r2SCAN predicts that CdHfO3 (R3c) has a formation enthalpy of -2.8 eV per atom. DD-RSH-CAM, with the vacuum from r2SCAN+rVV10 predicts that a ZnBeO<sub>2</sub>(100) slab (Pna2<sub>1</sub>, No. 33) has an ionisation energy (DD-RSH-CAM) of 8.55 eV and a DD-RSH-CAM electron affinity of 1.99 eV. PBEsol gives ⅓ CN + ⅓ H + ⅓ SiH3 on the C face of 3C-SiC(111) at +0.8% strain a grafting energy E<sub>graft</sub> of 0.152 eV per site. r2SCAN+D4 predicts that BN (boron nitride) (P3<sub>1</sub>12, No. 151) has a magnetic moment per atom of 0.0 μB per atom. r2SCAN predicts that a Mo<sub>5</sub>SiSb<sub>2</sub>(321) slab (I4/mcm, No. 140) has a WF of 4.6 eV. a hybrid's calculation of manganese's light (HSE06 ΔSCF on r2SCAN+U's structure, scaled to measurement) gives CaCN<sub>2</sub> (calcium cyanamide) (R-3m, No. 166) a photon energy of Mn(II) emission of 1.91 eV. PBE+D3 gives GaZrTaO<sub>6</sub> (P4<sub>2</sub>nm, No. 102) a crystal density of 6.94 g/cc. r2SCAN gives ReRhPd<sub>2</sub>Pt (P-3m1, No. 164) a calculated band-gap energy of 0.0 eV. r2SCAN predicts that La<sub>2</sub>ScRh<sub>3</sub> (Immm, No. 71) has a magnetic moment per atom of 0.0 μB per atom. r2SCAN+rVV10 predicts that a LaRh<sub>3</sub>B<sub>2</sub>(20-21) slab (P6/mmm, No. 191) has a surface formation energy of 1.9 J/m2. r2SCAN gives Li<sub>11</sub>Rh<sub>7</sub>Pt<sub>4</sub>Ga<sub>22</sub> (C2/m, No. 12) a mean atomic volume of 14 A^3/atom. PBE gives YZrTe (P4/nmm, No. 129) a formation enthalpy of -0.8 eV per atom. r2SCAN predicts that Ti<sub>2</sub>SnH<sub>3</sub> (I4/mmm, No. 139) has a magnetic moment per atom of 0.0 μB per atom. r2SCAN predicts that an Au<sub>2</sub>Hg<sub>2</sub>Pb(112) slab (I4/mmm, No. 139) (remark: perhaps lowered by a distortion) has a surface formation energy of 0.4 J/m2. Our DFT code (PBEsol) gives the Si supercell with 1 B inserted, 3 Si deleted and a net charge of −1 (structure no. 188274) an energy relative to the starting structure of -2.17 eV. r2SCAN+rVV10 predicts that CsPaO3 (Fd-3m) has a mean atomic volume of 20 A^3/atom. LDA predicts that Mg2PtAg (Fm-3m) has a mean atomic volume of 16 A^3/atom. r2SCAN gives Nd<sub>3</sub>BiO<sub>4</sub>Cl<sub>4</sub> (Pmm2, No. 25) a formation enthalpy of -2.9 eV per atom. r2SCAN gives BaGd<sub>3</sub>Pt<sub>4</sub> (Pmmn, No. 59) (remark: the magnetic order is undecided) a magnetic moment per atom of 2.7 μB per atom. r2SCAN gives BaRh (Cmcm, No. 63) a crystal density of 6.55 g/cc, a formation energy ΔE<sub>cp</sub> relative to the most competing phases of 7 meV/atom, a cohesive energy of 3.94 eV per atom and a density of states at the Fermi level of 0.63 per eV per atom. r2SCAN predicts that interstitial O in Cs2Li2SiO4 (P-1) has a binding energy of an extra oxygen atom to the host lattice of -0.13 eV, a relaxation volume of one O interstitial of 6.4 Å3 and a net cell magnetic moment change ΔM for one added O atom of 0.00 Bohr magnetons. r2SCAN+rVV10 predicts that LiMgPdSn (F-43m, No. 216) has a magnetic moment per atom of 0.0 μB per atom. effective-mass theory with HSE06 parameters and dopant level, in ionisation statistics predicts that GaP:Mg (N_Mg = 3×10¹⁵ cm⁻³, ε = +0.6%) has a temperature of free-carrier freeze-out of 92.0 K. VASP (PBEsol) gives GaAs:Zn ([Zn] = 10^18.4 cm⁻³, growth temperature 900 °C, anion share 0.7) a log10 of the hole concentration in cm⁻³ of 18.40, an acceptor energy level of 0.0212 eV, a log10 of the compensating charge density in cm⁻³ of 15.48, a log₁₀(solubility/cm⁻³) of 20.86 and a supersaturation expressed as a chemical potential difference of -1.16 eV.